{"compound": "AgMnPbPt", "space_group": "F-43m, cubic", "method": "DFT-LDA", "E_f [eV atom⁻¹]": 0.24}
{"compound": "HfO9Sr3Zr2", "space_group": "Cmmm, orthorhombic", "method": "r2SCAN meta-GGA", "remark": "doubtful", "orientationally averaged effective hole mass (harmonic average) [m_0]": 1.267}
{"compound": "Ba3O9Ti2Zr", "space_group": "P4mm, tetragonal", "system": "-0.5% uniaxial strain along [001]", "method": "r2SCAN meta-GGA", "lattice constant a [Å]": 4.086, "cell parameter along the c axis [Å]": 12.13, "density [g/cm^3]": 6.091, "mean distance to the closest neighbouring atom [Å]": 2.162, "shortest O–X distance (X in the first shell) [Å]": 1.904, "d_max from O to its first coordination shell [Å]": 2.104}
{"compound": "Co5Ge2Pd3Si2", "space_group": "Pmm2, orthorhombic", "method": "PET-OMat-S (machine-learned potential)", "remark": "without LO-TO splitting", "highest optical phonon frequency at Γ [cm⁻¹]": 434}
{"compound": "Hg3Mg2S4Se", "space_group": "R3m, rhombohedral", "method": "DFT (PBE)", "orientationally averaged effective hole mass (harmonic average) [m_0]": 0.164}
{"compound": "CdSTe3Zn3", "space_group": "Pm, monoclinic", "system": "+2% biaxial strain in the (001) plane", "method": "DFT (PBE)", "calculated minimum direct energy gap [eV]": 0.714}
{"compound": "AlGaSb2", "space_group": "P3m1, trigonal", "method": "DFT (PBEsol)", "cell volume per atom [Å^3/atom]": 29.0}
{"compound": "indium orthoniobate (InNbO4)", "space_group": "P2/c, monoclinic", "system": "+3.6% shear strain between [001] and [010]", "method": "DFT (PBE)", "energy difference ΔE with respect to the unstrained lattice [meV atom⁻¹]": 3.298, "shear stress τ [GPa]": 2.338}
{"compound": "β′-AgZn", "method": "DFT-LDA", "mean density of states in a window of roughly ±0.2 eV centred on EF [states/eV per atom]": 0.236, "Fermi velocity averaged over the Fermi surface [10⁵ m/s]": 14.84}
{"compound": "Mo3NbS8", "space_group": "Imm2, orthorhombic", "system": "+1% biaxial strain in the (001) plane", "method": "PBE+D3(BJ)", "cell volume per atom [Å^3/atom]": 17.8}
{"compound": "cubic perovskite lead metastannate", "system": "at 6 GPa", "method": "DFT (PBE)", "cell volume per atom [Å^3/atom]": 13.7, "measured": "PbSnO3 (Fd-3m) at ambient pressure: volume = 15.39 Å³/atom (diffraction)"}
{"compound": "S2Se3Sn5", "space_group": "C2/m, monoclinic", "method": "LAK", "cell volume per atom [Å^3/atom]": 29.2}